SnSe5 (space group C2/m, no. 12) by HSE06 => calculated least direct gap 1.47 eV, density 5.16 g/cm³, energy above competing phases 158 meV/atom
SrMg2N2 (space group P-3m1) by first-order quasi-harmonic phonons in HSE06 (with r²SCAN's k-mesh correction) => volume at 300 K with vibrations by HSE06 14.46 Å³ per atom, share of the positive part of the expansion at 300 K that modes with a negative Grüneisen parameter cancel, by HSE06 0.00 %
Ag2CdSiSeS3 (space group Pmn21, no. 31) by r²SCAN+rVV10 => formation energy -0.52 eV per atom
Ta3Al (space group Cmcm, no. 63) by r²SCAN => bulk modulus 189 GPa
Fe4Ni5Zn (space group P4/mmm) by r²SCAN => bulk modulus 188 GPa
Sr2AuGe3 (space group Fmmm, no. 69) by r²SCAN => bulk modulus 59 GPa
Tl2SeCl6 (space group Fm-3m), (110) surface by r²SCAN => surface energy 0.10 J/m²
Na2BaGeO4 (space group I-42m, no. 121) by r²SCAN => bulk modulus 73 GPa
Nb2AlB6 (space group P6/mmm, no. 191) by r²SCAN+rVV10 => magnetic moment 0.00 μB per atom
Mn3GaVSe8 (space group R3m) by Boltzmann equation in r²SCAN => share of the lattice thermal conductivity that is tunnelling between modes at 300 K by the Boltzmann equation in r2SCAN 9.68 %, mean width of the phonons, as a share of their frequency, at 300 K by the Boltzmann equation in r2SCAN 3.03 %
Hf2TiCo2Si3 (space group Cmcm, no. 63), (010) slab by r²SCAN => work function 3.84 eV
In2SiO5 (space group C2/c, no. 15) by HSE06 => calculated band gap 3.52 eV
stannite Cu2ZnGeS4 (space group I-42m, no. 121) by HSE06 => calculated least direct gap 1.70 eV, calculated band gap with spin-orbit coupling 1.69 eV, density 4.32 g/cm³, energy above competing phases 6 meV/atom; vs expt.: band gap 2.25 eV (stannite, 300 K, direct), density 4.354 g/cm³ (stannite, 300 K, X-ray)
Ag7Te3Se (space group Cm, no. 8) by r²SCAN+rVV10 => volume 24.1 Å³ per atom
monoclinic Y2O3 (space group C2/m) by DD-r²SCANH with spin-orbit coupling => excess of the least direct gap over the band gap by DD-r2SCANH 0.21 eV
calcite-type GaBO3 (space group R-3c, no. 167) by r²SCANh => electronic permittivity 3.35, lowest optical vibration at Γ 226 cm⁻¹, highest vibration at Γ, with the longitudinal shift 1442 cm⁻¹
Tl3AsSe3 (space group R3m) by r²SCAN+rVV10 => formation energy -0.37 eV per atom
Cd2SiO4 (space group R-3) by HSE06 => calculated least direct gap 3.45 eV, calculated band gap with spin-orbit coupling 3.45 eV, density 4.87 g/cm³, energy above competing phases 28 meV/atom
Sr3CaN2Cl2 (space group Cm) by optB86b-vdW => calculated band gap 1.92 eV
ZnIn2Se2S2 (space group P-42m, no. 111) by DD-r²SCANH with spin-orbit coupling => excess of the least direct gap over the band gap by DD-r2SCANH 0.00 eV
Sr7In3N2 (space group Cmmm, no. 65) by r²SCAN => ratio of the second-greatest to the greatest of the three principal plasma energies 0.77, share of sunlight that a flat surface absorbs 60 %, transmittance of daylight through a film 200 nm thick 0.00 %, plasmonic quality −ε1/ε2 at 555 nm 0.00, reflectance at 555 nm 42 %, contrast of the reflectance between polarisations at 555 nm 23 points
PbAs2O6 (space group P-31m, no. 162) by r²SCAN => shear modulus 62 GPa, Young's modulus 160 GPa
ZrRu2Au (space group P4/mmm, no. 123) by r²SCAN => formation energy -0.30 eV per atom
PbSb2Te4 (space group R-3m, no. 166), (0001) slab by band alignment in G0W0 (on r²SCAN's bands) => ionisation energy by G0W0 5.26 eV, electron affinity by G0W0 4.67 eV
SrZn2O3 (space group Immm, no. 71) by r²SCAN => lattice thermal conductivity along a at 300 K by the Boltzmann equation in r2SCAN 4.52 W/(m K), lattice thermal conductivity along b at 300 K by the Boltzmann equation in r2SCAN 4.95 W/(m K), lattice thermal conductivity along c at 300 K by the Boltzmann equation in r2SCAN 4.09 W/(m K), free path beyond which half of the heat is carried at 300 K by the Boltzmann equation in r2SCAN 15.3 nm, mean lattice thermal conductivity with one isotope of each element at 300 K by the Boltzmann equation in r2SCAN 4.55 W/(m K), share of the heat-carrying phonons' scattering that is by four-phonon collisions at 300 K by the Boltzmann equation in r2SCAN 10.6 %
trirutile Bi2MgO6 by r²SCAN => volume 12.7 Å³ per atom
Fe10O11 (space group P-1, no. 2) by r²SCAN+U => shear modulus 65 GPa, Young's modulus 172 GPa
Cu2BeSiTe4 (space group I-42m, no. 121) by HSEsol => calculated least direct gap 1.12 eV, density 5.73 g/cm³, energy above competing phases 16 meV/atom
NiGaSn (space group F-43m) by r²SCAN, for the best-conducting or the mean polarisation (remark: above a zero of ε1 at 1.74 eV that is too damped to count) => energy of the lowest plasmon for the best-conducting or the mean polarisation 14.93 eV
LuAl3C3 (space group P63/mmc, no. 194) by r²SCAN+rVV10 => shear modulus 154 GPa, Young's modulus 357 GPa
TlGaTe2 (space group I4/mcm, no. 140) by HSE06 => calculated least direct gap 1.01 eV, calculated band gap with spin-orbit coupling 0.81 eV; vs expt.: band gap 0.84 eV (thermal gap from electrical transport)
Sc3GeN2 (space group P21/m, no. 11), spin polarization neglected by r²SCAN => density 4.32 g/cm³, cohesive energy 5.78 eV/atom, states at Fermi level 0.311 per eV per atom